[DFT (PBEsol)] La2PdCuZn4 in Amm2: volume per atom = 18.8 Å³ per atom
[revTPSS] double perovskite strontium aluminum tantalate: volume per atom = 11.9 Å³ per atom
[DFT (PBEsol)] Li3Hf2ZrSe6 in P-31m: volume per atom = 19.2 Å³ per atom
[HSE06 hybrid DFT] CrB-type calcium monosilicide: volume per atom = 23.7 Å³ per atom; vs lab value: volume 24.22 Å³/atom (diffraction)
[r2SCAN+D3(BJ)-ATM] KTlO2 in P63/mmc: volume per atom = 15.6 Å³ per atom
[TM] LaGaSe2 in Pmn2_1: volume per atom = 24.3 Å³ per atom
[r2SCAN+SOC] Ti3Mo3C4N2 in P4mm: volume per atom = 10.1 Å³ per atom
[rSCAN] ScHfIrCu in F-43m: volume per atom = 16.9 Å³ per atom
[HSE06 hybrid DFT] BaSi2 in P6/mmm: volume per atom = 24.8 Å³ per atom; vs lab value: volume 26.87 Å³/atom (diffraction)
[rVV10] YAuSTe in R-3m: volume per atom = 27.5 Å³ per atom
[mBEEF] CdWS4 in I41/a: volume per atom = 29.0 Å³ per atom
[DFT (PBEsol)] MgSc3Mn2 in P4/mmm: volume per atom = 18.1 Å³ per atom
[optPBE-vdW] ScSCl in P-6m2: volume per atom = 27.0 Å³ per atom
[AM05] calcium monoaluminate in P2_1/m: volume per atom = 10.4 Å³ per atom; vs lab value: CaAl2O4 (P21/c): volume 12.76 Å³/atom (diffraction)
[GFN1-xTB (tight binding)] InGaP2 in P-4m2, 4 + 4 superlattice: volume per atom = 24.1 Å³ per atom
[PET-MAD-S 1.6 (machine-learned potential)] θ-tantalum(III) nitride in P-6m2, +0.75% biaxial strain in the (10-10) plane: volume per atom = 10.9 Å³ per atom; vs lab value: unstrained TaN (P-6m2): volume 10.78 Å³/atom (diffraction)
[HSE06 hybrid DFT] ZrNb3C2P2 in P3m1: volume per atom = 13.9 Å³ per atom
[MACE-MPA-0 (machine-learned potential)] RuCo2Ni2 in C2/m: volume per atom = 11.8 Å³ per atom
[HSEsol] MnP-type nickel monogermanide, -2% uniaxial strain along [001]: volume per atom = 12.7 Å³ per atom; vs lab value: unstrained NiGe (Pnma): volume 13.40 Å³/atom (diffraction)
[vdW-DF] CdSiN2 in I-42d, at 15 GPa: volume per atom = 11.6 Å³ per atom
[GFN1-xTB (tight binding)] PbGe5Si2 in P3m1: volume per atom = 25.6 Å³ per atom
[AM05] Ca3AuAl3Ge2 in P-62m: volume per atom = 20.3 Å³ per atom
[MACE-MPA-0 (machine-learned potential)] La2Cu2Al5Ga in Amm2: volume per atom = 19.7 Å³ per atom
[r2SCAN meta-GGA] Pb2Cd2S3Te in Pm: volume per atom = 30.3 Å³ per atom